When ordered Sn0.2Ge0.4Si0.4 in R3m (-1.2% biaxial strain in the (0001) plane) is calculated with PET-OMAD-S (machine-learned potential), the E(ε) − E(0) is 2.540 meV per atom and the avg. in-plane stress (+ = tension) is -1.409 GPa. When In6CrO12 in R-3 is calculated with GGA-PBEsol (remark: doubtful), the m_e* is 1.88 mₑ. When Li2TaNbO6 in R-3 (-2% uniaxial strain along [1-100]) is calculated with HSE06@PBE, the calculated band-gap energy is 4.8 eV. When rutile stannic oxide in P42/mnm is calculated with LDA, the calculated smallest valence-to-conduction band gap at the same k-point is 1.298 eV. When it is measured, the band gap is 3.8 eV (rutile, powder, UV-vis-NIR diffuse reflectance).